Computed values

Formula, Symmetry, System, Theory, Remark, Formation enthalpy [eV/atom], expt.
SrHg2SnO5 (strontium mercury tin oxide), #156, -, r2SCAN+D3(BJ), -, -1.1, -
Sn6C5Ge, #8, -, DFT (PBE), -, 0.8, -
VWO5, Pmn21, spins ferromagnetic, DFT (r2SCAN), doubtful: it includes the strain energy of another functional's geometry, -2.4, -
ZrCr2MoN4, P3m1, -, DFT (r2SCAN), not the ground state, -0.8, -
C14 TiMn2, -, -, DFT (PBE), doubtful: it includes the strain energy of another functional's geometry, -0.3, "formation enthalpy = -86.75 kJ/mol, or -0.2997 eV/atom (298 K, drop calorimetry)"
Cd3Mg3S5Se, #156, -, DFT (PBEsol), -, -1.0, -
NbWO4 (niobium tungsten oxide), #119, -, SCAN, doubtful: it includes the strain energy of another functional's geometry, -2.2, -
SrAl2Te4, I422, -, rev-vdW-DF2, -, -0.9, -
SbGaSe2Te, #160, -, optB88-vdW, doubtful: it includes the strain energy of another functional's geometry, -0.2, -
IrNiGeSi, #31, -, DFT (PBEsol), -, -0.5, -
LaLuAl2O6, Pmma, Pmma order with 67% unlike pairs, TPSS, doubtful: it includes the strain energy of another functional's geometry, -3.4, -
KYZr2O6, Amm2, -, DFT (PBEsol), -, -3.2, -
Ga4SnO8, C2/m, -, DFT (PBE), -, -1.8, -
zinc-blende InSb, F-43m, -, PET-OMat-S (machine-learned potential), -, -0.1, formation enthalpy = -30.5 kJ/mol (298.15 K)
CaHfCd4Sb4 (calcium hafnium cadmium antimonide), #10, -, DFT (PBEsol), -, -0.2, -
GdCo12Si6 (gadolinium cobalt silicide), #166, -, PBE+U, -, -0.4, -
LaNi2Ge2 (lanthanum nickel germanide), #139, -, DFT (PBEsol), -, -0.7, -
In2Ga3AlAs6 (indium gallium aluminum arsenide), #156, -, DFT (r2SCAN), -, -0.4, -
YLuAl2O6 (yttrium lutetium aluminum oxide), #164, -, DFT (PBEsol), -, -3.4, -
ordered Cd0.5Hg0.5S, #160, -, DFT-LDA, doubtful: it includes the strain energy of another functional's geometry, -0.3, -
intermetallic Fe2Pt3Ni3, #115, -, DFT (r2SCAN), doubtful: it includes the strain energy of another functional's geometry, -0.3, -
KCoHfF7 (potassium cobalt hafnium fluoride), #63, -, PBE+U, -, -3.4, -
ScYAlN3, I4mm, -, DFT (PBEsol), -, -1.6, -
CuGeAlAs2, #47, -, SevenNet-l3i5 (machine-learned potential), -, 0.2, -